Computed values

With DFT (r2SCAN), we obtain for pyrochlore Nd2Zr2O7 an atomic volume of 13.9 Å^3/atom. As measured, it has a volume of 13.86 Å³/atom (diffraction).
Calculations on B1 MgO with DFT (r2SCAN) yield an atomic volume of 9.3 Å^3/atom. Experiment gives it a volume of 9.34 Å³/atom (296 K, diffraction).